First-principles data

formula & symmetry & theory & result & expt. \\
\hline
monoclinic Mg₂TeO₅ & C2/c & AFQMC on the volume (with the RPA's size correction) & AFQMC bulk modulus 140.1 GPa; AFQMC atomic volume 11.05 Å³/atom; volume correction ΔV/V from AFQMC -0.3 % & - \\
trigonal barium zincate (BaZnO₂) & P3₁21 & AFQMC on the volume (with the RPA's size correction) & AFQMC bulk modulus 97.7 GPa; AFQMC atomic volume 16.82 Å³/atom; volume correction ΔV/V from AFQMC 0.2 % & volume 16.84 Å³/atom (diffraction) \\
anti-K2NiF4-type Ca₄Bi₂O & - & AFQMC on the volume (with the RPA's size correction) & AFQMC bulk modulus 48.5 GPa; AFQMC atomic volume 26.23 Å³/atom; volume correction ΔV/V from AFQMC 0.5 % & - \\
Ca2Ti3O8 & C2/m & AFQMC on the volume (with the RPA's size correction) & AFQMC bulk modulus 131.6 GPa; AFQMC atomic volume 12.28 Å³/atom; volume correction ΔV/V from AFQMC -0.1 % & - \\
wolframite-type MgWO4 & P2/c & AFQMC on the volume (with the RPA's size correction) & AFQMC bulk modulus 135.4 GPa; AFQMC atomic volume 10.89 Å³/atom; volume correction ΔV/V from AFQMC -0.4 % & bulk modulus 144 GPa (single crystal, high-pressure single-crystal diffraction of Macavei and Schulz), volume 10.98 Å³/atom (diffraction) \\
Ag2ZnSnS4 & I-42m & AFQMC on the volume (with the RPA's size correction) & AFQMC bulk modulus 60.2 GPa; AFQMC atomic volume 22.75 Å³/atom; volume correction ΔV/V from AFQMC -0.7 % & - \\
cubic lithium oxychloride (Li₃OCl) & Pm-3m & AFQMC on the volume (with the RPA's size correction) & AFQMC bulk modulus 61.2 GPa; AFQMC atomic volume 11.38 Å³/atom; volume correction ΔV/V from AFQMC -0.3 % & - \\
zinc-blende gallium arsenide & - & AFQMC on the volume (with the RPA's size correction) & AFQMC bulk modulus 82.9 GPa; AFQMC atomic volume 22.53 Å³/atom; volume correction ΔV/V from AFQMC -0.9 % & bulk modulus 75.5 GPa (zincblende, 300 K), volume 22.59 Å³/atom (diffraction) \\
tetragonal Al₂CS & I-42d & AFQMC on the volume (with the RPA's size correction and r2SCAN's curve) & AFQMC bulk modulus 118.1 GPa; AFQMC atomic volume 15.25 Å³/atom & - \\
orthorhombic Mg₅Se₄S & Immm & AFQMC on the volume (with the RPA's size correction) & AFQMC bulk modulus 71.9 GPa; AFQMC atomic volume 19.69 Å³/atom; volume correction ΔV/V from AFQMC -1.1 % & - \\
tetragonal BaZnPF & P4/nmm & AFQMC on the volume (with the RPA's size correction) & AFQMC bulk modulus 60.6 GPa; AFQMC atomic volume 20.23 Å³/atom; volume correction ΔV/V from AFQMC -0.6 % & volume 20.42 Å³/atom (293 K, diffraction) \\
trigonal barium magnesium antimonide BaMg₂Sb₂ & P-3m1 & AFQMC on the volume (with the RPA's size correction) & AFQMC bulk modulus 41.4 GPa; AFQMC atomic volume 31.78 Å³/atom; volume correction ΔV/V from AFQMC -2.4 % & volume 31.92 Å³/atom (diffraction) \\
Zn2SnS4 & I-42m & AFQMC on the volume (with the RPA's size correction) & AFQMC bulk modulus 41.2 GPa; AFQMC atomic volume 22.29 Å³/atom; volume correction ΔV/V from AFQMC -1.1 % & - \\
LiSiB & F-43m & AFQMC on the volume (with the RPA's size correction) & AFQMC bulk modulus 122.2 GPa; AFQMC atomic volume 10.38 Å³/atom; volume correction ΔV/V from AFQMC 0.1 % & - \\
tetragonal lithium cadmium arsenide LiCdAs & P4/nmm & AFQMC on the volume (with the RPA's size correction) & AFQMC bulk modulus 40.9 GPa; AFQMC atomic volume 20.59 Å³/atom; volume correction ΔV/V from AFQMC -1.7 % & - \\
pseudocubic Si₃P₄ & P-43m & AFQMC on the volume (with the RPA's size correction) & AFQMC bulk modulus 83.3 GPa; AFQMC atomic volume 18.57 Å³/atom; volume correction ΔV/V from AFQMC -1.0 % & - \\
tetragonal zinc beryllium oxide ZnBeO₂ & I-42d & AFQMC on the volume (with the RPA's size correction) & AFQMC bulk modulus 158 GPa; AFQMC atomic volume 9.07 Å³/atom; volume correction ΔV/V from AFQMC 1.2 % & - \\
monoclinic aluminum niobate & - & AFQMC on the volume (with the RPA's size correction and r2SCAN's curve) & AFQMC bulk modulus 189.8 GPa; AFQMC atomic volume 11.73 Å³/atom & - \\
hexagonal zinc selenide & - & AFQMC on the volume (with the RPA's size correction) & AFQMC bulk modulus 65.2 GPa; AFQMC atomic volume 22.79 Å³/atom; volume correction ΔV/V from AFQMC 0.1 % & volume 22.39 Å³/atom (diffraction); ZnSe (F-43m): bulk modulus 61.8 GPa \\
monoclinic SrSiN₂ & P2₁/c & AFQMC on the volume (with the RPA's size correction) & AFQMC bulk modulus 115.1 GPa; AFQMC atomic volume 13.70 Å³/atom; volume correction ΔV/V from AFQMC -0.5 % & volume 13.81 Å³/atom (diffraction) \\
monoclinic lithium titanium oxide Li₆Ti₂O₇ & C2/c & AFQMC on the volume (with the RPA's size correction) & AFQMC bulk modulus 118.4 GPa; AFQMC atomic volume 8.99 Å³/atom; volume correction ΔV/V from AFQMC 0.0 % & - \\
orthorhombic magnesium tetraboride (MgB₄) & Pnma & AFQMC on the volume (with the RPA's size correction) & AFQMC bulk modulus 160.7 GPa; AFQMC atomic volume 8.90 Å³/atom; volume correction ΔV/V from AFQMC 0.2 % & volume 9.04 Å³/atom (diffraction) \\
β-strontium cyanamide & - & AFQMC on the volume (with the RPA's size correction) & AFQMC bulk modulus 62.1 GPa; AFQMC atomic volume 17.02 Å³/atom; volume correction ΔV/V from AFQMC -1.0 % & volume 17.12 Å³/atom (293 K, diffraction) \\
tetragonal zinc indium selenide (ZnIn₂Se₄) & I-4 & AFQMC on the volume (with the RPA's size correction) & AFQMC bulk modulus 40.2 GPa; AFQMC atomic volume 26.61 Å³/atom; volume correction ΔV/V from AFQMC -3.1 % & volume 26.60 Å³/atom (diffraction) \\